DFT results

formula, symmetry, functional, result, measured
chalcopyrite CuFeS₂, -, r²SCANh, computed Eg (direct) 1.48 eV; density 4.17 g/cm3, "density = 4.2 g/cm³; CuFeS2 (I-42d): smallest direct gap = 0.76 eV (film, spectroscopic ellipsometry)"
LaBr₂, "I4/mmm, tetragonal", PBE, density 4.79 g/cm3; signed distance to the hull of all other phases (positive above) 9 meV atom⁻¹; atomisation energy per atom 4.14 eV/atom; DOS at EF 0.36 per eV per atom, -